Computed values

When undoped ScNbO4 (monoclinic wolframite-type, P2/c) is measured, the band gap is 4.8 eV (powder, UV-vis diffuse reflectance). According to LC-ωPBE, Bi incorporated on the Nb sublattice in monoclinic wolframite ScNbO$_4$ (on 1 of 4 sublattice sites) has a computed widest DOS gap near the Fermi level E$_F$ of 9.479 eV and a computed energy of the lowest unoccupied state relative to the highest occupied state of 9.479 eV.
According to hybrid DFT (HSE06), CdGeTeO$_6$ in P312, No. 149 has a computed widest DOS gap near the Fermi level E$_F$ of 3.871 eV and a computed energy of the lowest unoccupied state relative to the highest occupied state of 3.871 eV.
According to hybrid DFT (HSE06), O incorporated on the F sublattice (site 2 of 2) in LiVF$_6$ in C2/m, No. 12 (x_O = 4.17%) (remark: doubtful) has a computed widest DOS gap near the Fermi level E$_F$ of 3.199 eV.
In experiments on undoped ZrSiO4 (I41/amd), the band gap is 7.1 eV (estimate from synchrotron-excited luminescence spectra). According to hybrid DFT (HSE06), Au incorporated on the Zr sublattice in reidite (ZrSiO$_4$) (on 1 of 8 sublattice sites) has a computed widest DOS gap near the Fermi level E$_F$ of 3.039 eV, a computed energy of the lowest unoccupied state relative to the highest occupied state of 1.446 eV, a total spin moment per cell of 1 μB and a largest local spin magnetic moment μ$_{spin}$ of 0.414 μB.
In experiments on undoped AgAlSe2 (I-42d), the band gap is 2.7 eV (powder, diffuse reflectance). At the DFT (r2SCAN) level, Pb substituting for Al in chalcopyrite AgAlSe2 in I-42d (1 in 10) shows a computed widest DOS gap near the Fermi level E$_F$ of 1.031 eV and a computed energy of the lowest unoccupied state relative to the highest occupied state of 0.087 eV.
At the hybrid DFT (HSE06) level, MgAl$_2$Se$_4$ in I-4, No. 82 shows a computed widest DOS gap near the Fermi level E$_F$ of 3.745 eV and a computed energy of the lowest unoccupied state relative to the highest occupied state of 3.745 eV.
According to evGW@r2SCAN, C substituting for N in YTiNO2 in I212121 (1 in 8) has a computed widest DOS gap near the Fermi level E$_F$ of 1.169 eV and a computed energy of the lowest unoccupied state relative to the highest occupied state of 1.169 eV.
At the WC level, pyrite PtP$_2$ shows a computed widest DOS gap near the Fermi level E$_F$ of 1.047 eV and a computed energy of the lowest unoccupied state relative to the highest occupied state of 1.047 eV.
According to TPSSh, CdC$_2$O$_4$ in P2$_1$/c, No. 14 has a computed widest DOS gap near the Fermi level E$_F$ of 4.656 eV and a computed energy of the lowest unoccupied state relative to the highest occupied state of 4.656 eV.
At the DFT (r2SCAN) level, K2NiF4-type Rb$_2$NiF$_4$ (remark: doubtful) shows a computed widest DOS gap near the Fermi level E$_F$ of 3.290 eV.
At the r2SCAN+rVV10 level, Sc$_3$In$_2$Al$_3$N$_8$ in P2/m, No. 10 shows a computed widest DOS gap near the Fermi level E$_F$ of 1.891 eV and a computed energy of the lowest unoccupied state relative to the highest occupied state of 1.891 eV.
According to evGW0@r2SCAN, InGaBAs$_3$ in Imm2, No. 44 has a computed widest DOS gap near the Fermi level E$_F$ of 0.494 eV and a computed energy of the lowest unoccupied state relative to the highest occupied state of 0.494 eV.
At the r2SCAN+rVV10 level, SnPt$_2$S$_4$Se$_2$ in P3m1, No. 156 shows a computed widest DOS gap near the Fermi level E$_F$ of 0.726 eV and a computed energy of the lowest unoccupied state relative to the highest occupied state of 0.726 eV.
According to r2SCANh, Na$_2$PdH$_4$ in I4/mmm, No. 139 has a computed widest DOS gap near the Fermi level E$_F$ of 3.242 eV and a computed energy of the lowest unoccupied state relative to the highest occupied state of 3.242 eV.
In experiments on undoped SnS1.6Se0.4 (alloy, P-3m1), the optical gap is 1.9 eV (300 K, piezoreflectance). At the r2SCAN+D3(BJ) level, a neutral Se-on-S antisite (site 1 of 4) in Sn5S8Se2 in P-3m1 (45-atom cell) shows a computed widest DOS gap near the Fermi level E$_F$ of 1.123 eV and a computed energy of the lowest unoccupied state relative to the highest occupied state of 1.123 eV.
According to hybrid DFT (HSE06), the neutral Cl vacancy (6-fold site) in Cs$_3$CdCl$_5$ in I4/mcm, No. 140 (calculated in a cell of 36 atoms) has a computed widest DOS gap near the Fermi level E$_F$ of 2.267 eV, a computed energy of the lowest unoccupied state relative to the highest occupied state of 1.540 eV, a total spin moment per cell of 1 μB and a largest local spin magnetic moment μ$_{spin}$ of 0.169 μB.
According to MS0, RbScTl$_2$I$_6$ in R3, No. 146 has a computed widest DOS gap near the Fermi level E$_F$ of 2.777 eV and a computed energy of the lowest unoccupied state relative to the highest occupied state of 2.777 eV.
Experiment gives undoped AlN (phase not stated) a band gap of 6.2 eV (extrapolated to 0 K, Varshni fit). At the hybrid DFT (HSE06) level, P incorporated on the N sublattice (site 2 of 5) in AlN in R3m, No. 160 (on 1 of 35 sublattice sites) shows a computed widest DOS gap near the Fermi level E$_F$ of 4.298 eV and a computed energy of the lowest unoccupied state relative to the highest occupied state of 4.298 eV.
As measured, undoped AlSb (zincblende, F-43m) has a band gap of 1.62 eV. According to r2SCAN+D4, the neutral Al vacancy in AlSb in P4$_2$/mnm, No. 136 (calculated in a cell of 32 atoms) has a computed widest DOS gap near the Fermi level E$_F$ of 0.926 eV and a computed energy of the lowest unoccupied state relative to the highest occupied state of 0.000 eV.
According to HSE06+D3(BJ), Si substituting for C in Y2CI2 in R-3m (1 in 7) has a computed widest DOS gap near the Fermi level E$_F$ of 0.922 eV and a computed energy of the lowest unoccupied state relative to the highest occupied state of 0.922 eV.
According to r2SCAN+SOC, CdZn$_6$Se$_3$Te$_4$ in R3m, No. 160 has a computed widest DOS gap near the Fermi level E$_F$ of 0.304 eV and a computed energy of the lowest unoccupied state relative to the highest occupied state of 0.304 eV.
According to hybrid DFT (HSE06), Pd substituting for Al in rhombohedral BiAlO3 in R3c (1 in 8) has a computed widest DOS gap near the Fermi level E$_F$ of 2.582 eV, a computed energy of the lowest unoccupied state relative to the highest occupied state of 2.582 eV, a total spin moment per cell of 1 μB and a largest local spin magnetic moment μ$_{spin}$ of 0.622 μB.
When undoped CuInTe2 (I-42d) is measured, the band gap is 0.95 eV. At the r2SCAN+SOC level, Cd substituting for In in CuInTe2 in I-42d (1 in 8) shows a computed widest DOS gap near the Fermi level E$_F$ of 0.298 eV and a computed energy of the lowest unoccupied state relative to the highest occupied state of 0.000 eV.
At the hybrid DFT (HSE06) level, a neutral F vacancy in NaMgSO4F in C2/c (32-atom cell) shows a computed widest DOS gap near the Fermi level E$_F$ of 4.486 eV, a computed energy of the lowest unoccupied state relative to the highest occupied state of 1.913 eV, a total spin moment per cell of 1 μB and a largest local spin magnetic moment μ$_{spin}$ of 0.061 μB.
At the B1WC level, Ir incorporated on the Si sublattice in Si$_2$CN$_4$ in Aea2, No. 41 (x_Ir = 12.5%) shows a computed widest DOS gap near the Fermi level E$_F$ of 1.612 eV, a computed energy of the lowest unoccupied state relative to the highest occupied state of 1.612 eV, a total spin moment per cell of 1 μB and a largest local spin magnetic moment μ$_{spin}$ of 0.512 μB.
At the DD-PBE0 level, CsVCl$_6$ in F-43m, No. 216 shows a computed widest DOS gap near the Fermi level E$_F$ of 3.289 eV and a computed energy of the lowest unoccupied state relative to the highest occupied state of 3.289 eV.
At the DFT-LDA level, WMoSSe3 in P-6m2 shows a computed widest DOS gap near the Fermi level E$_F$ of 0.575 eV and a computed energy of the lowest unoccupied state relative to the highest occupied state of 0.575 eV.
At the hybrid DFT (HSE06) level, Sr substituting for K in K2B2S7 in P-1 (1 in 8) shows a computed widest DOS gap near the Fermi level E$_F$ of 1.615 eV, a computed energy of the lowest unoccupied state relative to the highest occupied state of 1.615 eV, a total spin moment per cell of 1 μB and a largest local spin magnetic moment μ$_{spin}$ of 0.250 μB.
Measurements on undoped Hf3N4 (cubic (c-Hf3N4), I-43d) find a band gap of 1.8 eV. At the DFT (r2SCAN) level, Mg incorporated on the Hf sublattice in cubic Hf$_3$N$_4$ (on 1 of 24 sublattice sites) shows a computed widest DOS gap near the Fermi level E$_F$ of 1.517 eV and a computed energy of the lowest unoccupied state relative to the highest occupied state of 0.000 eV.
According to optB86b-vdW, S incorporated on the O sublattice (6-fold site) in Ba$_3$SrTa$_2$O$_9$ in P-3m1, No. 164 (on 1 of 27 sublattice sites) has a computed widest DOS gap near the Fermi level E$_F$ of 3.268 eV and a computed energy of the lowest unoccupied state relative to the highest occupied state of 3.268 eV.
At the hybrid DFT (HSE06) level, Zr3TiO8 in Fmm2 shows a computed widest DOS gap near the Fermi level E$_F$ of 5.070 eV and a computed energy of the lowest unoccupied state relative to the highest occupied state of 5.070 eV.
According to r2SCAN0, Cl incorporated on the F sublattice (site 5 of 5) in AgSeF$_5$ in Cc, No. 9 (on 1 of 20 sublattice sites) has a computed widest DOS gap near the Fermi level E$_F$ of 4.877 eV and a computed energy of the lowest unoccupied state relative to the highest occupied state of 4.877 eV.